With r²SCAN, we obtain for Gd2GaTaO7 [Imma] a ρ of 8.29 g/cm^3, a formation energy ΔE$_{cp}$ relative to the most competing phases of 51 meV atom⁻¹ and an energy of cohesion of 6.74 eV/atom.

With r²SCAN, we obtain for monoclinic La$_2$AlRuO$_6$ [#14] a rigidity modulus of 67 GPa and an elastic modulus (E) of 180 GPa.

Calculations on a (10$\bar{1}$)-oriented surface of monoclinic Ni$_2$Al$_5$Ge [#11] (NM calculation) with r²SCAN yield an E$_{vac}$ − E$_F$ of 4.2 eV.

With HSE06, we obtain for orthorhombic In$_4$GaAs$_5$ [#44] a calculated E$_g$^dir of 0.51 eV and a calculated band-gap energy (incl. SOC) of 0.41 eV. Experimentally, Ga0.2In0.8As (alloy, F-43m) has a band gap of 0.51 eV (film, 300 K, direct; epitaxial single crystal on (100) GaAs, n = 1e17-1e18 cm-3, electroreflectance). Experimentally, In0.8Ga0.2As (alloy, zinc blende, F-43m) has a band gap of 0.55 eV (film, 77 K, photoluminescence).

With r²SCAN, we obtain for monoclinic Mn$_9$Fe$_{11}$Ge$_{12}$ [#12] a rigidity modulus of 62 GPa and an elastic modulus (E) of 155 GPa.

Calculations on orthorhombic PbO [#39] with r²SCAN+rVV10 yield a ρ of 9.70 g/cm^3, a formation energy ΔE$_{cp}$ relative to the most competing phases of 14 meV atom⁻¹ and an energy of cohesion of 4.23 eV/atom. When PbO (phase not stated) is measured, the cohesive energy is 661.5 kJ/mol (298.15 K, atomisation enthalpy at 298 K). When PbO (red, tetragonal (litharge), P4/nmm) is measured, the density is 9.35 g/cm³ (303 K, X-ray).

With r²SCAN+rVV10, we obtain for Rh2Ge3Te3 [R-3] a Debye average elastic wave velocity (v$_m$) of 3.22 km s⁻¹, a maximum sound velocity over all directions of 5.19 km s⁻¹, a minimum sound velocity over all directions of 2.73 km s⁻¹, a polycrystalline specific acoustic impedance ρv_L of 37.1 MRayl and a minimum lattice thermal conductivity at 300 K (Cahill model) of 0.70 W m⁻¹ K⁻¹.

With r²SCAN, we obtain for tetragonal CsLaIr$_4$Ge$_4$ [#129] a V/N of 22 Å³/atom.

With r²SCAN, we obtain for cubic Nb$_6$RhGa [#200] a compression modulus of 192 GPa.

With HSE06, we obtain for cubic Na$_3$NbO$_4$ [#217] a calculated E$_g$ of 5.8 eV.

With TASK, we obtain for hexagonal Ta$_4$Si$_3$N$_8$ [#194] a calculated E$_g$ of 0.7 eV.

With HSE06, we obtain for orthorhombic CaEr$_2$S$_4$ [#62] (remark: 4f levels left out) a calculated E$_g$^dir of 2.43 eV and a calculated band-gap energy (incl. SOC) of 2.41 eV.